* alpha-cristobalite silica(0 0 1) surface in P4<sub>3</sub>2<sub>1</sub>2, 7.0 Å film: DFT (PBE) electron affinity 4.62 eV; vs measured: SiO2 (amorphous): electron affinity = 0.9 eV (300 K, approximate)
* Cd<sub>2</sub>SbPS<sub>6</sub>, neutral V<sub>S</sub> (3-fold site) in a sheet, 30-atom cell: DFT (PBE) (remark: doubtful) electron affinity 4.60 eV
* Cs2ZrI6 in Fm-3m, (111) surface, 20.0 Å film: DFT (PBEsol) electron affinity 3.81 eV
* orthorhombic germanium monosulfide in Pnma, 2D sheet, 2 layers: rev-vdW-DF2 electron affinity 3.70 eV; vs measured: GeS (Pnma): electron affinity = 4.11 eV (photoemission ionisation energy minus band gap)
* gallium nitride, film with its surfaces parallel to the (10-10) planes, about 11 Å thick, with Al for the outermost Ga: vdW-DF-cx electron affinity 3.82 eV
* 1T-hafnium diselenide in P-3m1, 2D sheet, 1 layer: DFT (r2SCAN) electron affinity 4.96 eV
* ordered K<sub>0.4</sub>Na<sub>0.6</sub>Cl(1 0 0) surface in I4/mmm, 4.2 Å film: PBE+D3 electron affinity 1.71 eV
* HfSn<sub>2</sub>Se<sub>6</sub> in C2/m, 2D sheet, 1 layer: DFT (LDA) electron affinity 5.85 eV
* CdI2-type magnesium bromide in P-3m1, 2D sheet, 4 layers: PBE+D2 electron affinity 2.73 eV
* ordered Hg<sub>0.5</sub>Zn<sub>0.5</sub>Se<sub>0.5</sub>Te<sub>0.5</sub>(11-20) surface in R3m, 4.2 Å film: DFT (PBE) electron affinity 3.02 eV
* Bi<sub>2</sub>InSbTe<sub>6</sub>, neutral V<sub>Te</sub> (site 5 of 6) in a sheet, 20-atom cell: DFT (PBEsol) (remark: doubtful) electron affinity 4.65 eV
* ordered AlTe<sub>0.25</sub>Se<sub>0.375</sub>S<sub>0.375</sub> in Cm, 2D sheet, 1 layer: r²SCAN+D3(BJ) (remark: doubtful) electron affinity 3.75 eV
* TiBrCl in P4/nmm, (100) surface, 4.6 Å film: hybrid DFT (HSE06) electron affinity 2.44 eV
* Sb<sub>2</sub>Se<sub>2</sub>Te in R-3m, 2D sheet, 2 layers: HSEsol electron affinity 4.73 eV
* orthorhombic strontium hafnate(1 0 0) surface in Pnma, 5.8 Å film: DFT (PBEsol) electron affinity 1.74 eV
* zinc blende gallium arsenide(1 1 0) surface in F-43m, 10.1 Å film: PBE+D3(BJ) electron affinity 4.11 eV; vs measured: electron affinity = 4.07 eV (single crystal, (110) face, photoelectric threshold minus gap)
* SnZnSe<sub>2</sub> in R3m, 2D sheet, 3 layers: DFT (PBE) (remark: doubtful) electron affinity 3.98 eV
* α-cristobalite germanium dioxide(1 0 0) surface, 9.9 Å film: DFT (PBEsol) electron affinity 5.24 eV
* ferroelectric lithium tantalate(11-20) surface, 10.4 Å film: DFT (r2SCAN) electron affinity 3.11 eV
* ordered MgS<sub>0.5</sub>Se<sub>0.25</sub>Te<sub>0.25</sub>(11-20) surface in P3m1, 6.3 Å film: DFT (PBEsol) electron affinity 3.17 eV
* tetragonal tin monoxide, 2D sheet, 3 layers: DFT (LDA) electron affinity 4.02 eV; vs measured: SnO (P4/nmm): electron affinity = 3.8 eV (printed film about 4 nm thick, UPS)
* lead selenide, 2D sheet: DFT (PBEsol) electron affinity 3.30 eV
* 3R-molybdenum disulfide in R3m, 2D sheet, 3 layers: hybrid DFT (HSE06) (remark: doubtful) electron affinity 4.28 eV; vs measured: MoS2 (P63/mmc): electron affinity = 4 eV
* chalcopyrite CuGaSe2 in I-42d, (110) surface, 8.0 Å film: DFT (PBEsol) electron affinity 4.23 eV; vs measured: CuGaSe2 (I-42d): electron affinity = 4 eV
* HfTiO4 in I-4m2, (100) surface, 7.8 Å film: DFT (PBEsol) electron affinity 3.80 eV
* chalcopyrite copper indium sulfide(1 1 0) surface in I-42d, 7.9 Å film: r²SCAN+D3(BJ) electron affinity 4.36 eV; vs measured: CuInS2 (chalcopyrite, I-42d): electron affinity = 4.04 eV
* wurtzite gallium antimonide(10-10) surface, 7.5 Å film: DFT (PBEsol) electron affinity 4.09 eV; vs measured: GaSb (F-43m): electron affinity = 4.06 eV (approximate value)
* beta-gallium oxide(1 0 0) surface in C2/m, 17.9 Å film: PW91 electron affinity 4.87 eV; vs measured: electron affinity = 4 eV (single crystal, (100) face, photoemission spectroscopy)
* In2O3, (0001) film, about 10 Å thick, with Y for the outermost In: revTPSS electron affinity 1.73 eV
* ordered Sn<sub>0.5</sub>Ge<sub>0.5</sub>(11-20) surface in P6<sub>3</sub>mc, 6.5 Å film, hydrogen-capped: DFT (r2SCAN) electron affinity 3.11 eV
* PbSnSTe in Pmmn, (100) surface, 8.7 Å film: DFT (r2SCAN) electron affinity 3.62 eV
* disilicon dinitride oxide, film with its surfaces parallel to the (110) planes, about 9 Å thick, with P for the outermost N: DFT (PBEsol) electron affinity 3.91 eV